[PET-MAD-S 1.6 (machine-learned potential)] ordered In0.5Al0.5P0.5As0.5 (space group Pmm2): atomic volume = 24.2 Å³/atom
[r²SCAN] Pt: incompressibility = 272 GPa; vs experimental value: bulk modulus 277 GPa (equation of state from compression to 100 GPa)
[PBE] VTaSi2 (space group Pmmm): enthalpy of formation = -0.25 eV atom⁻¹
[PBEsol] Ti2TaVO8 (space group Cmm2): calculated bandgap energy = 0.00 eV